| Crystal | Space group | System | Theory | Remark | Result | experiment |
|---|---|---|---|---|---|---|
| orthorhombic Al1 Ca1 Li1 P2 | Pmmm | (001) biaxial strain, ε = -1.5% | PET-MAD-S 1.6 (machine-learned potential) | - | mean atomic volume 23.4 Å³/atom | - |
| trigonal Ge2 Se3 Sn1 | P$\bar{3}$m1 | - | rSCAN | doubtful: it includes the strain energy of another functional's geometry | formation enthalpy -0.21 eV atom⁻¹ | - |
| monoclinic Mo1 O6 Re1 | P2$_{1}$/m | - | DFT-PBEsol | - | mean density of states in a window of roughly ±0.4 eV centred on E$_{F}$ 0.172 states/eV per atom | - |
| InGaAs2 | P1 | - | PBEsol+D3(BJ) | - | computed VBM–CBM gap 0.00 eV | Ga0.5In0.5As (alloy, F-43m): band gap 0.72 eV (polycrystal, 300 K, direct, n = 5e16 to 2.5e18 cm-3, photoconductivity) |
| orthorhombic ordered In$_{0.5}$Al$_{0.5}$P$_{0.5}$As$_{0.5}$ | Pmm2 | - | DFT-HSE06 | - | computed VBM–CBM gap 1.84 eV | - |
| orthorhombic Co1 Ni3 Si8 | Cmmm | (001) biaxial strain, ε = +1% | MACE-MPA-0 (machine-learned potential) | - | E(ε) − E(0) 2.122 meV/atom; average in-plane stress (tensile positive) 2.482 GPa | - |
| TiSiC2 | R3m | - | DFT-r2SCAN | - | hole effective mass m$_{h}$* harmonically averaged over directions 1.371 m0; G$_{H}$ 77.23 GPa; aggregate Young's modulus Y (VRH) 204.2 GPa; elastic constant C$_{11}$ 360.4 GPa; elastic constant C$_{12}$ 107.9 GPa | - |
| trigonal Mo1 Re1 S3 Se1 | P3m1 | (0001) biaxial strain, ε = +3% | PBE+D3(BJ) | - | strain component in the direction normal to (0001) -2.387 % | - |
| Ge3Si3N8 | Cc | +3% biaxial strain in the (001) plane, other dimensions held | GLLB-SC | doubtful | hole effective mass m$_{h}$* harmonically averaged over directions 1.378 m0 | - |
| FeSi-type ruthenium monosilicide | P2$_{1}$3 | - | PBE0 | doubtful: the step to a band edge, which was taken from another method's bands, may not hold here | computed VBM–CBM gap 1.39 eV | band gap 0.31 eV (activated resistivity) |
| S6 Sn1 Ta1 Ti1 | - | free-standing 2D crystal | DFT-r2SCAN | - | lattice constant a 6.221 Å; average nearest-neighbor distance 2.426 Å; thickness excluding van der Waals radii 2.813 Å; shortest Ti–neighbor distance in the first coordination shell 2.411 Å; largest Ti–ligand distance in the first coordination shell 2.515 Å | - |
| rhombohedral ordered GaTe$_{0.5}$Se$_{0.5}$ | R3m | under 2 GPa | HSEsol | - | computed E$_{g}$^dir 0.815 eV | GaTe0.5Se0.5 (alloy, monoclinic, C2/m): band gap 1.8 eV (nanostructure, photoluminescence) |
| wurtzite gallium nitride | - | - | DFT-r2SCAN | - | elastic constant C$_{33}$ 404.1 GPa; elastic constant C$_{44}$ 97.94 GPa; Poisson's ratio ν$_{H}$ in the Hill approximation 0.256; Vickers hardness (empirical model) 17.32 GPa; speed of sound (longitudinal, polycrystalline) 7.586 km/s; aggregate shear-wave velocity V$_{S}$ 4.345 km/s | C33 398 GPa (wurtzite), C44 101 GPa (wurtzite), Poisson's ratio 0.183 (298 K), microindentation hardness 12 GPa (300 K), longitudinal speed of sound 7.8 km/s (from the single-crystal elastic constants), transverse speed of sound 4.444 km/s (single crystal, average of measured single-crystal elastic constants) |
| hexagonal Ir1 Pb1 Th1 | P$\bar{6}$2m | - | DFT-PBEsol | - | formation enthalpy -0.62 eV atom⁻¹ | - |
| tetragonal N2 Nb1 Ti1 | P4/mmm | -0.8% [001] uniaxial strain | SCAN | - | E(ε) − E(0) 1.066 meV/atom; uniaxial normal stress (compression negative) -4.590 GPa | - |
| trigonal Mo1 N4 Nb1 Ti2 | P3m1 | +1% [1$\bar{1}$00] uniaxial strain | DFT-PBE | - | mean density of states in a window of roughly ±0.2 eV centred on E$_{F}$ 0.653 states/eV per atom; E(ε) − E(0) 1.080 meV/atom; uniaxial normal stress (compression negative) 3.618 GPa | - |